formula, space group, system, measured, functional, remark, result
triclinic C₁₁H₁₇NSe₃, #1, -, -, r²SCAN+D3(BJ), -, calculated density 2.014 g/cm³; mean nearest-neighbour distance 1.208 Å; lattice parameter a 5.981 Å; b 6.747 Å; c 9.530 Å; mean bond length between the Se site and its 2 nearest neighbours 1.942 Å
orthorhombic ZrO₅, #63, -, -, r²SCAN+D3(BJ), doubtful, ΔEf -1.12 eV/atom
hexagonal UPt₂Sn, #194, (0001) plane strained biaxially by +1.6%, -, HSE06, -, magnetic moment per atom 0.53 μ_B/atom
hexagonal CrS, #194, (0001) plane strained biaxially by -1.2%, unstrained CrS (P63/mmc): volume 14.81 Å³/atom (diffraction), MACE-MPA-0 (machine-learned potential), doubtful: it relaxed to a cell whose proportions differ from the given one's by over 8%, average volume per atom 14.0 Å³ per atom
tetragonal CoAuAgIn, #119, -, -, PBEsol, -, computed band gap Eg 0.00 eV
triclinic CaMgMo₂N₆, #1, -, -, SCAN, -, orientationally averaged effective hole mass (harmonic average) 1.141 m_e
trigonal CoCu₃Al₆, #156, -, -, SevenNet-0 (machine-learned potential), -, average volume per atom 14.5 Å³ per atom
NaSc2SbO6, R3, on the lattice of NaSc2BiO6, -, HSE06, doubtful, orientationally averaged effective hole mass (harmonic average) 7.976 m_e
tetragonal FePdNi₂N, #123, -, -, PBEsol+SOC, -, magnetic moment per atom 0.76 μ_B/atom
hexagonal ScAlO₃, #194, -, -, GW (G0W0 from PBEsol), -, computed band gap Eg 5.04 eV
orthorhombic C₄H₁₁NO₂Te, #31, at 1.5 GPa, -, M11, -, computed lowest direct bandgap 8.889 eV
hexagonal CSe₂, #194, -, -, BEEF-vdW, -, R at 589 nm 48.34 %; index of refraction at 589 nm 4.101; imaginary refractive index (589 nm) 2.394; index of refraction at 193 nm 0.437; imaginary refractive index (193 nm) 2.219
monoclinic RbLiCuAs, #11, -, -, HSE06, -, min. Rb–1NN distance 3.431 Å; longest Rb bond length in the first coordination shell 4.298 Å
cubic AlFe₂Si, #225, -, -, RPA@PBEsol, doubtful: it includes the strain energy of another functional's geometry, ΔEf -0.32 eV/atom
V2CoNiSi2, P-4m2, -, -, AM05, doubtful: it includes the strain energy of another functional's geometry, ΔEf -0.47 eV/atom
Ba2AgB2Se6, C2/m, -, -, MACE-MPA-0 (machine-learned potential), -, average volume per atom 27.7 Å³ per atom
rhombohedral HfWTi₃C₅, #160, at 4 GPa, -, MS0, -, average volume per atom 10.5 Å³ per atom
tetragonal CuAuAl₂Se₄, #82, at 2 GPa, -, HSE06, -, computed lowest direct bandgap 1.891 eV; orientationally averaged effective hole mass (harmonic average) 0.496 m_e
MnGeO₃ ilmenite, -, -, "ordered moment 4.6 μB (for Mn, 4.2 K, time-of-flight neutron powder diffraction)", r²SCAN+rVV10, -, maximum atom-resolved spin moment 4.505 μB
monoclinic Ag₈Bi₂Sb, #12, -, -, MACE-MPA-0 (machine-learned potential), -, lowest zone-centre optic mode frequency (negative when imaginary) -32.41 cm⁻¹
orthorhombic W₅Ag₃, #35, -, -, EAM (force field), -, lowest zone-centre optic mode frequency (negative when imaginary) 11.31 cm⁻¹
MgZn5SeTe5, P3m1, -, -, r²SCAN+D3(BJ), doubtful: it includes the strain energy of another functional's geometry, ΔEf -0.68 eV/atom
1T-TaS₂, #164, uniaxially strained by +2% along [11-20], -, HSE06+D3(BJ), -, computed band gap Eg 0.00 eV
monoclinic Pd₄PtNi₅, #12, in the Fe₄PtNi₅ lattice, -, BEEF-vdW, -, DOS near EF (about ±0.2 eV) 1.381 states/eV per atom; spin polarization near EF -64.09 %; maximum atom-resolved spin moment 0.708 μB
tetragonal MgV₄Co₅, #123, -, -, r2SCAN, doubtful, magnetic moment per atom 0.72 μ_B/atom
monoclinic TiSi₂O₆, #5, -, -, LDA, -, computed lowest direct bandgap 4.520 eV
monoclinic Ta₄TiFe, #12, -, -, r2SCAN, -, magnetic moment per atom 0.08 μ_B/atom
orthorhombic Sr₄AuAg₃, #25, -, -, r²SCAN+rVV10, -, average volume per atom 30.3 Å³ per atom
triclinic ordered CuIn₀.₅Al₀.₅SSe, #1, at 3 GPa, -, r2SCAN, -, conduction-band effective mass 0.16 m_e
tetragonal CoAg₂Cu₂, #139, (001) plane strained biaxially by -1%, -, r2SCAN, -, DOS near EF (about ±0.2 eV) 0.395 states/eV per atom; spin polarization near EF -27.09 %; maximum atom-resolved spin moment 1.854 μB; mL (most magnetic element) 0.084 μB; E(ε) − E(0) 0.708 meV per atom; direction-averaged in-plane stress σip (positive for tension) -0.981 GPa
rhombohedral Pb₄CdS₃Se₂, #160, (11-20) plane strained biaxially by +0.75%, -, SevenNet-l3i5 (machine-learned potential), -, average volume per atom 27.1 Å³ per atom
W4S3Se5, Pm, -0.8% biaxial strain in the (001) plane, -, GFN1-xTB (tight binding), doubtful: it relaxed to a cell whose proportions differ from the given one's by over 8%, orientationally averaged effective hole mass (harmonic average) 0.772 m_e; E(ε) − E(0) 1.576 meV per atom; direction-averaged in-plane stress σip (positive for tension) -1.776 GPa